Calculated properties

Task: estimate the SCAN result for tetragonal BiOI.
Answer: volume 25 Å³/atom
When it is measured, the volume is 24.34 Å³/atom (295 K, diffraction).